Computed values

Task: estimate the PET-OMat-S (machine-learned potential) result for a two-dimensional structure of TiS3.
Answer: max. Γ phonon freq. (computed cell) 545.0 cm-1

Task: estimate the PET-MAD-S 1.6+D3(BJ) (machine-learned potential) result for rhombohedral BiSbSTe2 (R3m, rhombohedral).
Answer: C44 19.76 GPa

Q: What does DFT-LDA give for a (001)-oriented surface of orthorhombic Sn4Pt (Ccce, orthorhombic) (13.1 Å thick film)?
A: The workfunction is 4.42 eV.
As measured, Sn4Pt (orthorhombic Sn4Pt, Ccce) has a work function of 4.7 eV (film, (010) face, photoemission secondary electron cut-off).

Q: What does GGA-PBEsol give for a V_Ga⁰ center in cubic GaRhLi2 (F-43m, cubic) (32-site supercell)?
A: The DOS near EF (about ±0.4 eV) is 0.316 states/eV per atom.

Task: estimate the MACE-MPA-0 (machine-learned potential) result for cubic ordered Si0.875Ge0.125 (P-43m, cubic).
Answer: atomic volume 20.8 Å³ per atom

Task: estimate the GGA-PBEsol result for orthorhombic ordered In0.5Ga0.25Al0.25Sb0.125As0.875 (Amm2, orthorhombic).
Answer: E_mix (ref. In2GaAlSb4 and In2GaAlAs4, both Pmm2) 5.564 meV/atom

Q: What does HSE06 hybrid DFT give for an Al_Sc⁰ center (site 3 of 3) in hexagonal ordered Sc0.625Al0.375N (P-6m2, hexagonal) (48-site supercell)?
A: The calculated largest gap near EF is 2.565 eV and the calculated electronic gap between occupied and empty levels is 2.565 eV.

Q: What does GGA-PBEsol give for a (11-20)-oriented surface of hexagonal Hg (P6_3/mmc, hexagonal) (6.5 Å thick film)?
A: The surface energy γ is 0.29 J m-2.

Task: estimate the GGA-PBE result for monoclinic SbPO5 (C2/c, monoclinic).
Answer: atomic volume 12.9 Å³ per atom
Experiment gives SbPO5 (C2/c) a volume of 12.35 Å³/atom (diffraction).

Q: What does GGA-PBE give for a (100)-oriented surface of tetragonal ZrO2 (P4_2/nmc, tetragonal) (10.8 Å thick film) (remark: doubtful: it includes the strain energy of another functional's geometry)?
A: The surface energy γ is 1.29 J m-2.
As measured, ZrO2 (tetragonal, P42/nmc) has a mean surface energy of 0.9 J/m² (nanostructure, surface enthalpy, nanocrystalline samples, area from XRD crystallite size, oxide melt solution calorimetry).

Task: estimate the DFT-LDA result for monoclinic PdCoTe4 (P2/m, monoclinic).
Answer: a 5.134 Å, cell parameter along the b axis 3.840 Å and c lattice constant 6.775 Å

Task: estimate the GGA-PBEsol result for the (110) surface of L10 NiFe (P4/mmm) (3.5 Å film).
Answer: surface energy γ 2.68 J m-2